| Crystal | Symmetry | expt. | Theory | Result |
|---|---|---|---|---|
| monoclinic As4 Ni2 Pd2 Ti1 Zr2 | Pm | - | r2SCAN | per-atom electron population of the occupied Pd(4d) states 9.2; palladium 4d band centre (filled states only, Fermi level at zero) -3.74 eV; per-atom electron population of the occupied As(4s) states 1.6; arsenic 4s band centre (filled states only, Fermi level at zero) -12.17 eV; per-atom electron population of the occupied As(4p) states 3.8; arsenic 4p band centre (filled states only, Fermi level at zero) -4.28 eV |
| monoclinic Al1 Cu6 Ga2 | C2/m | - | r2SCAN | L* (CIELAB colour) 86; redness (a*) 0.00; CIELAB yellow-blue coordinate b* 6; metric chroma C*_ab 6 |
| tetragonal Pd15 Sc1 Zn4 | P4/mmm | - | r2SCAN | ε′(633 nm) -3.8; imaginary part of the dielectric function at 633 nm 21 |
| triclinic Ge2 Na4 Se5 | P-1 | - | r2SCAN+rVV10 | mean net atomic charge of Na from Bader analysis 0.86 e; mean net atomic charge of Ge from Bader analysis 0.80 e; mean net atomic charge of Se from Bader analysis -1.00 e |
| orthorhombic Hf1 Sn2 | Cmcm | - | r2SCAN | total DOS at the Fermi energy calculated with SOC 0.31 per eV per atom |
| C4H3NO4S4 | P21/c | - | r2SCAN+rVV10 | energy separation between the two highest valence bands 0.00 eV |
| monoclinic Ag2 F8 Ni3 | C2/m | - | r2SCAN+U | energy above the convex hull 44 meV/atom; ρ 5.11 g/cc |
| tetragonal Al6 Au1 Ga1 La2 | P4mm | - | r2SCAN | average volume of lanthanum atoms by Bader partitioning 23.2 Å^3; average volume of gold atoms by Bader partitioning 34.9 Å^3; average volume of gallium atoms by Bader partitioning 28.7 Å^3; average volume of aluminum atoms by Bader partitioning 16.3 Å^3 |
| monoclinic Ba1 F5 Ga1 | C2/c | - | r2SCAN | effective mass of holes at 17° to the c-axis 5.3 m₀; hole effective mass m_h* at 17° from the (100) normal 5.9 m₀; hole effective mass along b 20 m₀ |
| PbCdO3 | R-3 | - | HSE06 | computed lowest direct bandgap 1.14 eV; computed band gap in the presence of spin-orbit coupling 1.13 eV; computed SOC-corrected minimum direct gap 1.13 eV |
| orthorhombic Cu2 Rb1 Se2 Tl1 | Cmcm | - | r2SCAN+rVV10 | average volume of rubidium atoms by Bader partitioning 27.3 Å^3; average volume of thallium atoms by Bader partitioning 30.4 Å^3; average volume of copper atoms by Bader partitioning 17.8 Å^3; average volume of selenium atoms by Bader partitioning 34.2 Å^3 |
| tetragonal Cu1 Ge1 Mg2 Se4 | I-42m | - | r2SCAN+rVV10 | computed energy band gap 0.00 eV |
| monoclinic C4H6N3NaO6 | P21/c | - | r2SCAN | r2SCAN band gap without spin-orbit coupling 4.17 eV |
| cubic dilithium oxide (Li2O) | Fm-3m | bulk modulus 82 GPa (300 K, from elastic constants by inelastic neutron scattering) | r2SCAN | bulk modulus B_0 87 GPa |
| NiAl2Si | P-3m1 | - | r2SCAN | mean net atomic charge of Ni from Bader analysis -2.31 e; mean net atomic charge of Al from Bader analysis 1.79 e; mean net atomic charge of Si from Bader analysis -1.26 e |
| tetragonal Ir2 Mg1 Ti2 | P4/mbm | - | r2SCAN | mean net atomic charge of Mg from Bader analysis 1.48 e; mean net atomic charge of Ti from Bader analysis 1.49 e; mean net atomic charge of Ir from Bader analysis -2.23 e |
| rhombohedral Ag1 Au2 La4 Pd1 | R-3m | - | r2SCAN | bulk modulus B_0 68 GPa |
| tetragonal La2 Ni4 P3 Pd1 | P-4m2 | - | r2SCAN | imaginary part of the interband dielectric function at 0.5 eV 45; imaginary part of the interband dielectric function at 0.75 eV 23; imaginary part of the interband dielectric function at 1 eV 19; imaginary part of the interband dielectric function at 1.25 eV 19; imaginary part of the interband dielectric function at 1.5 eV 24; imaginary part of the interband dielectric function at 2 eV 15 |
| monoclinic Ac4 N2 Se1 Te2 | C2/m | - | r2SCAN+rVV10 | electron effective mass along the b axis 0.34 m₀; electron effective mass at 11° from the c axis 1.5 m₀; effective mass of electrons at an angle of 11° to the normal of the (100) plane 7.1 m₀ |
| rhombohedral Co1 La2 Sr1 | R3m | - | r2SCAN | plasma energy ħω_p 2.68 eV; root-mean-square Fermi velocity 3.76 ×10⁵ m/s; figure of merit ρ_0λ 26.9 ×10⁻¹⁶ Ω m²; lowest Drude plasma frequency 2.65 eV; largest intraband plasma frequency 2.70 eV; resistivity scaling figure of merit ρλ for the best axis 26.0 ×10⁻¹⁶ Ω m² |
| Rb2TlMgF5 | Immm | - | r2SCAN | electron effective mass along a 0.83 m₀; electron effective mass m_e* along the c direction 0.94 m₀; electron effective mass along the b axis 1.1 m₀ |
| tetragonal N1 Sc2 Ti1 Zn1 | P4/mmm | - | r2SCAN | bulk modulus B_0 130 GPa |
| monoclinic C8H8CuN2O6 | P21/c | - | r2SCAN+rVV10 | per-atom electron population of the occupied N(2p) states 3.6; band center ε_2p − E_VBM of occupied N states -3.51 eV; per-atom electron population of the occupied H(1s) states 0.5; band center ε_1s − E_VBM of occupied H states -5.88 eV; per-atom electron population of the occupied Cu(3d) states 9.2; band center ε_3d − E_VBM of occupied Cu states -1.78 eV |
| cubic Cr2 In1 Te4 | Fd-3m | - | r2SCAN+rVV10 | unsigned on-site spin magnetic moment (Cr, w/ SOC) 3.43 Bohr magnetons; total spin moment (SOC included) 6.78 μB per formula unit |